Simulation summary

[PBE] SrMg2FeH8(10-10) surface (space group P-3m1, No. 164), 11.7 Å slab (remark: doubtful): conduction band minimum below the vacuum level = 2.37 eV
[PBEsol] GeSiO4 (space group P21), (100) surface, 4.4 Å film: conduction band minimum below the vacuum level = 4.14 eV
[HSE06@PBE] α-GeSe (space group Pnma), sheet, 2 layers: conduction band minimum below the vacuum level = 3.30 eV; vs experiment: GeSe (Pnma): electron affinity 4.27 eV (ionisation energy less the band gap)
[PBE] K2SnTe3(001) surface (space group Cmce, No. 64), 13.3 Å slab: conduction band minimum below the vacuum level = 4.05 eV
[r2SCAN] InGaAl2P4(11-20) surface (space group R3m, No. 160), 3.9 Å slab: conduction band minimum below the vacuum level = 3.67 eV
[RPBE] PtZrSnSe6, sheet: conduction band minimum below the vacuum level = 4.74 eV
[HSEsol] ordered WS1.5Se0.5 (space group P2_1/m, No. 11), 2D sheet, 2-layer: conduction band minimum below the vacuum level = 4.01 eV
[HSE06] TiS3, 2D sheet: conduction band minimum below the vacuum level = 4.65 eV
[PBEsol] c-Si(111) surface, 6.3 Å film with H-terminated surfaces: conduction band minimum below the vacuum level = 3.58 eV
[PBEsol] chalcostibite CuSbS2 (space group Pnma), (100) surface, 6.0 Å film: conduction band minimum below the vacuum level = 4.76 eV; vs experiment: CuSbS2 (Pnma): electron affinity 3.43 eV (XPS)
[HSE06] Ge5Si(100) surface (space group Imm2, No. 44), 6.0 Å film with H-terminated surfaces: conduction band minimum below the vacuum level = 2.87 eV
[HSE06@PBE] ZrGeTe4(110) surface (space group Cmc2_1, No. 36), 11.5 Å slab: conduction band minimum below the vacuum level = 4.07 eV